Calculated properties

| Formula | Space group | Case | Theory | Remark | Mean atomic volume [Å³/atom] | experimental value |
|---|---|---|---|---|---|---|
| WNi4Al3 | I4/mmm | +2% uniaxial strain along [001] | DFT (PBEsol) | - | 12 | - |
| RbAuCl₄ | P2₁/c | - | PET-OMAD-S+D3(BJ) (machine-learned potential) | - | 27 | RbAuCl4 (C2/c): volume = 29.33 Å³/atom (diffraction) |
| LaInH6 | R-3m | - | MACE-MPA-0 (machine-learned potential) | - | 11 | - |
| B8 MgTe | - | - | hybrid DFT (HSE06) | - | 26 | MgTe (P63mc): volume = 32.42 Å³/atom (diffraction) |
| Ca₃CdO₄ | Pmmm | - | DFT (PBEsol) | - | 13 | - |
| In₂AlBN₄ | P6̄m2 | - | SevenNet-0 (machine-learned potential) | - | 12 | - |
| TaNi6Cd | P4/mmm | -3% biaxial strain in the (001) plane | DFT (r2SCAN) | - | 12 | - |
| O | Cmcm | - | rev-vdW-DF2 | - | 12 | - |
| B4PAsSb2 | Pmm2 | - | DFT (r2SCAN) | - | 15 | - |
| HfGeO₄ | Cmmm | - | SevenNet-0+D3(BJ) (machine-learned potential) | - | 11 | HfGeO4 (I41/a): volume = 10.34 Å³/atom (diffraction) |
| TiCo₂Al₅ | P2/m | - | r2SCAN+rVV10 | - | 14 | - |
| Ba₂MgBi₂ | Cmc2₁ | -1.6% uniaxial strain along [010] | PET-OMat-S (machine-learned potential) | - | 41 | - |
| YCuSi | P4/nmm | - | optB88-vdW | - | 18 | YCuSi (P63/mmc): volume = 18.49 Å³/atom (diffraction) |
| Zr₂HgAl | I4/mmm | - | PET-OMat-S (machine-learned potential) | - | 20 | - |
| SnCl₃Br | Pmn2₁ | - | rev-vdW-DF2 | doubtful: two programs disagree under rev-vdW-DF2 | 33 | - |
| Cr3Co | Pm-3n | +0.8% uniaxial strain along [001] | MEAM (force field) | - | 12 | - |